Calculated properties

1. Sr$_{2}$Fe$_{2}$O$_{5}$ (Ima2): DFT (PBE) net magnetization 0.00 Bohr magnetons per atom
2. CoGeO2(OH)2 (Fdd2): r2SCAN+U theoretical E$_{g}$ (direct) 2.38 eV
3. LuBi$_{2}$O$_{4}$Br (P4/mmm): r2SCAN+rVV10 formation energy from the elements -2.21 eV per atom
4. Li$_{2}$GaAlS$_{4}$ (Pc): DFT (PBE) net magnetization 0.00 Bohr magnetons per atom
5. CsCuWSe$_{4}$ (I-4): r2SCAN+rVV10 cell volume per atom 28.7 Å3/atom
6. CsCaBi (P4/nmm): DD-r2SCANH with spin-orbit coupling theoretical band gap 1.80 eV
7. TaNb$_{2}$Os$_{4}$Ir (Cmmm): DFT (r2SCAN) cell volume per atom 15.5 Å3/atom
8. Cr2WSbO8 (P2): DFT (r2SCAN) cell volume per atom 10.6 Å3/atom
9. HoScO2Cl2 (P21/m): r2SCAN+rVV10 elastic shear modulus 27.2 GPa, Young's modulus 68.5 GPa
10. Cs$_{2}$CrMoS$_{4}$ (C2): hybrid DFT (HSE06) theoretical E$_{g}$ (direct) 1.37 eV
11. NaAgMnTe2 (Fdd2): r2SCANh formation energy from the elements -0.67 eV per atom
12. SrMnFeO4 (Cc): DFT (r2SCAN) net magnetization 0.14 Bohr magnetons per atom
13. Rb2HgO2 (P42/mcm): hybrid DFT (HSE06) theoretical band gap 3.43 eV
14. SrEuBe$_{2}$Si$_{2}$ (P-3m1): DFT (r2SCAN) theoretical band gap 0.00 eV
15. Ag2TeS4 (C2): DFT (PBE) D$_{calc}$ 3.58 g/cm³, energy above the convex hull of competing phases 42 meV atom⁻¹, cohesive energy 2.80 eV per atom
16. Li$_{3}$TaO$_{4}$ (trilithium tantalate) (Pnma): hybrid DFT (HSE06) theoretical band gap 6.67 eV; vs observed: Li3TaO4 (alloy, Fm-3m): band gap 4.65 eV